{"compound": "thortveitite-type manganese(II) pyrovanadate(110) slab", "system": "10.2 Å film", "method": "DFT (PBE)", "computed band gap E_g [eV]": 0.79, "measured": "bulk Mn2V2O7 (beta, monoclinic thortveitite-like, C2/m): band gap = 1.75 eV (powder, UV-vis diffuse reflectance)"}
{"compound": "gamma-gallium monoselenide", "space_group": "No. 160", "system": "freestanding sheet, 1 layer", "method": "r2SCAN+D3(BJ)", "IP [eV]": 6.06, "measured": "GaSe (phase not stated): ionisation energy = 5.4 eV"}
{"compound": "chalcopyrite CuAlS2", "space_group": "I-42d", "system": "(110) surface, 5.7 Å film", "method": "DFT (PBE)", "E_surf [J/m^2]": 0.46}
{"compound": "bcc wolfram(111) slab", "system": "4.6 Å film", "method": "AM05", "remark": "doubtful: it includes the strain energy of another functional's geometry", "E_surf [J/m^2]": 3.82, "measured": "W (Im-3m): mean surface energy = 2.8 J/m² (crystal-vapor)"}
{"compound": "monoclinic hafnium titanate(100) slab", "space_group": "No. 12", "system": "15.1 Å film", "method": "RPBE", "electron affinity [eV]": 3.37}
{"compound": "cubic AlCoMnSi", "space_group": "No. 216", "method": "revPBE", "remark": "doubtful", "electronic density of states near the Fermi level (within about 0.4 eV) [states/eV per atom]": 0.692}
{"compound": "NbPS", "space_group": "Immm", "system": "(001) surface, 12.0 Å film", "method": "DFT (PBE)", "⟨d_NN⟩ [Å]": 2.463, "vertical distance between the film's topmost and bottommost nuclei [Å]": 10.77, "shortest interatomic distance d_min [Å]": 2.269}
{"compound": "Na2O", "space_group": "Fm-3m", "system": "neutral O vacancy, 48-atom cell", "method": "r2SCAN meta-GGA", "mean radial displacement of the defect's first coordination shell (positive outward) [Å]": 0.133, "largest displacement magnitude among host-lattice atoms [Å]": 0.133}
{"compound": "Al6Te2SSe3", "system": "sheet", "method": "HSEsol", "remark": "doubtful", "electron affinity [eV]": 3.55}
{"compound": "rhombohedral Pb2SSe(11-20) slab", "space_group": "No. 166", "system": "8.5 Å film", "method": "r2SCAN meta-GGA", "remark": "doubtful: it includes the strain energy of another functional's geometry", "E_surf [J/m^2]": 0.32}
{"compound": "monoclinic BiGe2ScSeTe4", "space_group": "No. 8", "method": "DFT (PBEsol)", "volume [Å³/atom]": 28.9}
{"compound": "rhombohedral Au2In3Sn", "space_group": "No. 166", "system": "Cd incorporated on the Au sublattice (next to 5 In and 3 Sn), 8.33% Cd", "method": "DFT (PBE)", "electronic density of states near the Fermi level (within about 0.4 eV) [states/eV per atom]": 0.340}
{"compound": "orthorhombic N4NbTa3", "space_group": "No. 35", "method": "DFT (PBE)", "bulk modulus [GPa]": 331}
{"compound": "c-elemental silicon", "system": "substitutional C, 1 in 54", "method": "DFT (PBE)", "ΔE_sub [eV]": 1.55}
{"compound": "monoclinic BrCl5HfZr", "space_group": "No. 8", "method": "rev-vdW-DF2", "enthalpy of formation [eV/atom]": -1.85}
{"compound": "rutile iridium(IV) oxide", "method": "BLYP", "electronic density of states near the Fermi level (within about 0.4 eV) [states/eV per atom]": 0.494}
{"compound": "orthorhombic Ge2HfSi2Ti", "space_group": "No. 22", "method": "DFT (PBE)", "cell length a [Å]": 5.059, "b lattice parameter [Å]": 8.662, "unit-cell parameter c [Å]": 8.883, "density [g/cm3]": 7.300, "⟨d_NN⟩ [Å]": 2.644, "shortest interatomic distance d_min [Å]": 2.633}
{"compound": "hexagonal MoNbS4", "space_group": "No. 187", "system": "Sb incorporated on the Nb sublattice, under +3% of biaxial strain in the (0001) plane, 1 in 4", "method": "r2SCAN+D3(BJ)+SOC", "ΔE_sub [eV]": 4.78}
{"compound": "GeSi2", "space_group": "P3m1", "system": "B substituting for Si (next to 4 Si), 1 in 36", "method": "DFT (PBE)", "computed maximum gap around the Fermi energy [eV]": 0.531, "computed ε(lowest unoccupied) − ε(highest occupied) [eV]": 0.000}
{"compound": "Sb4Se3Te3", "space_group": "C2/m", "system": "sheet, 1 layer", "method": "HSE06@PBE", "computed band gap E_g [eV]": 1.01, "measured": "bulk Sb2Se1.5Te1.5 (alloy): optical gap = 0.09 eV (optical properties)"}
{"compound": "W2Mo2SSe7", "space_group": "Pm", "system": "neutral Se vacancy (site 4 of 7), 24-atom cell, from the pure elements", "method": "rev-vdW-DF2", "ΔE_f [eV]": 3.02}
{"compound": "rutile VO2", "space_group": "P42/mnm", "system": "(100) surface, 4.5 Å film", "method": "DFT-LDA", "vacuum work function [eV]": 5.41, "measured": "VO2 (P21/c): work function = 4.81 eV"}
{"compound": "trigonal AsGa3PSb(11-20) slab", "space_group": "No. 156", "system": "8.1 Å film", "method": "DFT (PBEsol)", "electron affinity [eV]": 4.07}
{"compound": "cubic NiPd3", "space_group": "No. 221", "method": "DFT (PBEsol)", "density [g/cm3]": 11.52, "⟨d_NN⟩ [Å]": 2.680, "cell length a [Å]": 3.791, "average bond length from Ni to its 12 closest atoms [Å]": 2.680, "average bond length from Pd to its 12 closest atoms [Å]": 2.680}